Simulation summary

| crystal | symmetry | case | experiment | method | remark | result |
|---|---|---|---|---|---|---|
| zirconium tungstate | Pmn21 | La-on-Zr substitution, 1 out of 4 | - | BLYP | doubtful: it includes the strain energy of another functional's geometry | energy of substitution 2.52 eV |
| wurtzite-stannite CZGeS | - | Pb-on-Cu substitution, 1 out of 8 | - | r²SCAN+SOC | doubtful: it includes the strain energy of another functional's geometry | energy of substitution 2.21 eV |
| SrLa2P2N6 | P-1 | neutral P vacancy defect, calculated in a cell of 33 atoms | - | r²SCAN | - | net μ_spin per cell 1 Bohr magnetons; largest local spin magnetic moment μ_spin 0.190 Bohr magnetons |
| ScZrP2 | R-3m | neutral Zr vacancy defect, relative to the pure elements, supercell of 52 atoms | - | HSE06 | doubtful: it includes the strain energy of another functional's geometry | defect formation energy 4.08 eV |
| CaPt2AuO6 | C2/m | B-on-O substitution (3-fold site), 1 out of 18 | - | LDA | - | electronic density of states near the Fermi level (within about 0.4 eV) 0.218 states/eV per atom |
| CsCaSbCl6 | P312 | (11-20) surface, 3.5 Å film | - | r²SCAN+SOC | doubtful: it includes the strain energy of another functional's geometry | surface energy 0.22 J/m^2 |
| SrInClBr2 | P21/m | neutral Cl vacancy defect, calculated in a cell of 30 atoms | - | PBEsol | doubtful: a label or description may not fit the structure that was computed | theoretical largest energy gap near the Fermi level 1.828 eV; theoretical electronic gap between occupied and empty levels 0.289 eV |
| post-perovskite MgGeO3 | Cmcm | Pb substituting for Mg, 1 in 6 | undoped MgGeO3 (Pbca): optical gap 5.68 eV (polycrystal, 295 K, diffuse reflectance) | HSE06 | - | theoretical largest energy gap near the Fermi level 2.580 eV; theoretical electronic gap between occupied and empty levels 2.580 eV |
| Ru6CoAg | P4/mmm | Au-on-Co substitution, 1 out of 4 | - | r²SCAN | - | cell parameter a 3.797 angstrom; cell length c 7.617 angstrom; mean distance between the dopant and its 12 nearest neighbours 2.722 angstrom; relative change in volume per atom 1.719 % |
| 2H-vanadium(IV) sulfide | P63/mmc | freestanding sheet, layer count 4 | - | rev-vdW-DF2 | - | avg. NN distance rNN 2.350 angstrom; thickness between the outermost atoms 20.86 angstrom; avg. interlayer spacing 5.958 angstrom |
| MgMn2P2O8F2 | P1 | neutral Mg-on-Mn antisite defect (site 1 of 2), calculated in a cell of 30 atoms | - | LDA | - | net μ_spin per cell 11 Bohr magnetons; largest local spin magnetic moment μ_spin 3.493 Bohr magnetons |
| Y4Rh3Pt | P4/mmm | Pd substituting for Pt, 1 in 4 | - | PBEsol | - | energy of substitution 0.58 eV |
| Sc2InAl2N5 | I4mm | Zr-on-Sc substitution (site 2 of 2), 1 out of 10 | - | LDA | doubtful | net μ_spin per cell 0.333 Bohr magnetons; largest local spin magnetic moment μ_spin 0.055 Bohr magnetons |
| FeIr5 | Cm | (010) surface, 6.8 Å film | - | HSE06 | doubtful: it includes the strain energy of another functional's geometry | surface energy 2.98 J/m^2 |
| LaY4Au5 | - | (110) thin film, slab thickness of about 10 Å | - | r²SCAN | - | vacuum work function 3.23 eV |
| HfMoO5 | C2/c | - | - | PBEsol | doubtful: it relaxed to a cell whose proportions differ from the given one's by over 8% | ΔHf -2.56 eV/atom |